Calculated properties

Crystal & Symmetry & Functional & Bulk elastic modulus [GPa] & measured \\
\hline
cubic perovskite GdAlO$_3$ & - & r²SCAN & 222 & GdAlO3 (orthorhombic perovskite, Pnma): bulk modulus = 191 GPa (single crystal, single-crystal XRD) \\
Sc$_3$Zr$_3$CuTe$_2$ & P$\bar{6}$2m & r²SCAN & 101 & - \\
CaCu$_2$Zn & P6$_3$/mmc & r²SCAN & 59 & - \\
HfZr$_2$Ni$_4$Bi$_2$Sb$_2$ & I$\bar{4}$2m & r²SCAN & 111 & - \\
Ba3Ag4Zn2 & C2/m & r²SCAN & 35 & - \\
Sc$_2$IrPd$_3$Si$_4$ & P$\bar{4}$m2 & r²SCAN & 164 & - \\
SrCa$_2$YTe$_4$ & P2/m & r2SCAN+rVV10 & 46 & - \\
CrSe$_2$ & R3m & r2SCAN+rVV10 & 38 & - \\
NbB & Pnma & r²SCAN & 273 & - \\
Pb$_3$SnTe$_4$ & P4/mmm & r2SCAN+rVV10 & 45 & - \\
C$_8$H$_4$Br$_2$O$_2$ & C2/c & r2SCAN+rVV10 & 13 & - \\
Y$_3$Ti$_3$Rh$_9$Si$_2$ & P$\bar{6}$2m & r²SCAN & 174 & - \\
Ti$_3$Ge & I$\bar{4}$ & r²SCAN & 127 & - \\
chalcopyrite-type CuPN$_2$ & - & r²SCAN & 222 & - \\
HfFeSn & P-62m & r²SCAN & 124 & - \\
paralstonite BaCa(CO$_3$)$_2$ & - & r²SCAN & 66 & bulk modulus = 60 GPa (alstonite, earlier experiment) \\
defect chalcopyrite HgGa2Te4 & I-4 & r2SCAN+rVV10 & 34 & - \\
LaMn$_2$C$_2$ & Fddd & r²SCAN & 116 & - \\
C$_4$H$_8$CdO$_6$ & P2$_1$/c & r2SCAN+rVV10 & 25 & - \\
YbPtZn & Pnma & r²SCAN & 101 & - \\
MgTiN$_2$ & I4$_1$/amd & r²SCAN & 231 & - \\
BaPd$_2$SnS$_4$ & I$\bar{4}$2m & r²SCAN & 65 & - \\
NbFeRh6 & P4/mmm & r²SCAN & 259 & - \\
Na$_5$NbO$_5$ & C2/c & r²SCAN & 61 & - \\
LaZnSbO & P4/nmm & r²SCAN & 66 & - \\
LaIr$_3$Si$_7$ & R$\bar{3}$c & r²SCAN & 180 & - \\
BaLa$_5$S$_6$ & C2/m & r2SCAN+rVV10 & 80 & - \\
Ga$_6$Cr$_4$Se$_{15}$ & Cm & r²SCAN & 46 & - \\
AgZn$_2$GaS$_4$ & I$\bar{4}$2m & r²SCAN & 74 & - \\
NbWS$_4$ & Pm & r2SCAN+rVV10 & 57 & - \\
Sc$_3$CuO & P4/mbm & r²SCAN & 112 & - \\
Rh$_5$Ga$_4$Ge & P4/mmm & r²SCAN & 206 & - \\